Computed values

Crystal, Space group, System, Functional, Volume [Å³ per atom], measured
davemaoite (monocalcium silicate), "Pm-3m, cubic", -, PET-OMat-S (machine-learned potential), 9.4, CaSiO3 (P-1): volume = 13.36 Å³/atom (diffraction)
Hf3InN2 (hafnium indium nitride), "P63/mmc, hexagonal", under an applied pressure of 16 GPa, GGA-PBEsol, 13.6, -